Simulation summary

Q: What does PET-OMAD-S (machine-learned potential) give for tetragonal CaO4W (#88)?
A: The volume is 12.8 Å³ per atom.
As measured, CaO4W (I41/a) has a volume of 13.04 Å³/atom (298 K, diffraction).

Task: estimate the DFT-HSE06 result for InAl5AsSb5 (P3m1).
Answer: volume 29.2 Å³ per atom

Task: estimate the WC result for trigonal Pb2S2SnTe (#164) (uniaxial strain ε = +2.4% along [0001]).
Answer: volume 27.4 Å³ per atom

Task: estimate the DFT-HSE06 result for orthorhombic CdHg4Se2Te3 (#44) (biaxial ε_∥ = +0.5%, (010) plane).
Answer: volume 33.0 Å³ per atom

Task: estimate the r²SCAN+D4 result for monoclinic S2SeTeZn4 (#8) (uniaxial strain ε = +2.4% along [100]).
Answer: volume 22.5 Å³ per atom

Q: What does PBEsol+D3(BJ) give for hexagonal GeKTl (#187)?
A: The volume is 30.7 Å³ per atom.

Task: estimate the DFT-r2SCAN result for orthorhombic Br5ClCs2Sn2 (#26).
Answer: volume 36.7 Å³ per atom

Q: What does DFT-PBEsol give for rhombohedral Ge9Pb (#160)?
A: The volume is 24.5 Å³ per atom.

Q: What does DFT (LDA) give for cubic F6HgMgRb2 (#225)?
A: The volume is 14.8 Å³ per atom.

Q: What does PET-MAD-S 1.6 (machine-learned potential) give for monoclinic Al4S7Sr (#15)?
A: The volume is 24.4 Å³ per atom.

Q: What does DFT-PBEsol give for Ba4Ga4Al3Si (I-42m)?
A: The volume is 26.6 Å³ per atom.

Task: estimate the DFT-PBEsol result for LaNbO4 (Cmc21).
Answer: volume 13.4 Å³ per atom
In experiments on LaNbO4 (C2/c), the volume is 13.95 Å³/atom (diffraction).

Q: What does DFT-r2SCAN give for KBaP (F-43m)?
A: The volume is 37.1 Å³ per atom.

Task: estimate the MS1 result for tetragonal Al5As4P (#119).
Answer: volume 22.7 Å³ per atom

Q: What does r²SCAN+SOC give for tetragonal GeLaS (#129)?
A: The volume is 24.3 Å³ per atom.

Task: estimate the MEAM (force field) result for γ′-AlPt3 (biaxial ε_∥ = +1.6%, (110) plane).
Answer: volume 14.7 Å³ per atom

Task: estimate the MS0 result for tetragonal BaHfN2 (#129).
Answer: volume 17.7 Å³ per atom

Task: estimate the PET-OMat-S (machine-learned potential) result for cubic Ba (#229) (biaxial ε_∥ = +3%, (001) plane).
Answer: volume 65.2 Å³ per atom
In experiments on unstrained Ba (Im-3m), the volume is 62.50 Å³/atom (5 K, diffraction).

Q: What does DFT-PBEsol give for tetragonal Al4AsBa2Si3 (#115)?
A: The volume is 21.7 Å³ per atom.

Q: What does DFT (LDA) give for CaMgAsCl (R-3m) (at 1.5 GPa) (remark: doubtful: it relaxed to a cell whose proportions differ from the given one's by over 8%)?
A: The volume is 22.0 Å³ per atom.

Q: What does PET-OMat-S (machine-learned potential) give for tetragonal Ga2SSi (#122) (uniaxial strain ε = +2% along [100])?
A: The volume is 22.5 Å³ per atom.

Q: What does optB88-vdW give for rhombohedral BaI6Sn2 (#166)?
A: The volume is 44.9 Å³ per atom.

Q: What does DFT-r2SCAN give for orthorhombic As2TiVZr2 (#71)?
A: The volume is 17.1 Å³ per atom.

Q: What does MACE-MPA-0+D3(BJ) (machine-learned potential) give for tetragonal Cl2CsNa (#129)?
A: The volume is 33.0 Å³ per atom.

Task: estimate the DFT-PBEsol result for tetragonal Pt2Ta (#139).
Answer: volume 15.9 Å³ per atom
Measurements on Pt2Ta (Cmcm) find a volume of 15.90 Å³/atom (diffraction).

Task: estimate the DFT-r2SCAN result for anatase HfO2 (uniaxial strain ε = +1% along [001]).
Answer: volume 13.9 Å³ per atom
Experiment gives unstrained HfO2 (P21/c) a volume of 11.53 Å³/atom (diffraction).

Q: What does optPBE-vdW give for antiperovskite Ca3OSn (#221)?
A: The volume is 22.7 Å³ per atom.
Measurements on Ca3OSn (Pm-3m) find a volume of 22.59 Å³/atom (diffraction).

Task: estimate the DFT-PBEsol result for Ta5W (P-3m1).
Answer: volume 17.3 Å³ per atom

Q: What does DFT-PBEsol give for trigonal Al2GaN3 (#156) (biaxial ε_∥ = -2%, (0001) plane)?
A: The volume is 10.5 Å³ per atom.

Task: estimate the SevenNet-l3i5 (machine-learned potential) result for LiNaNb2O6 (Pmm2).
Answer: volume 13.2 Å³ per atom

Q: What does HSE06+D3(BJ) give for trigonal SSe5Sn3 (#156)?
A: The volume is 24.1 Å³ per atom.

Q: What does HSEsol give for Ba2V3O9 (P21) (+1.5% uniaxial strain along [001])?
A: The volume is 14.6 Å³ per atom.
Experiment gives unstrained Ba2V3O9 (P21) a volume of 14.70 Å³/atom (diffraction).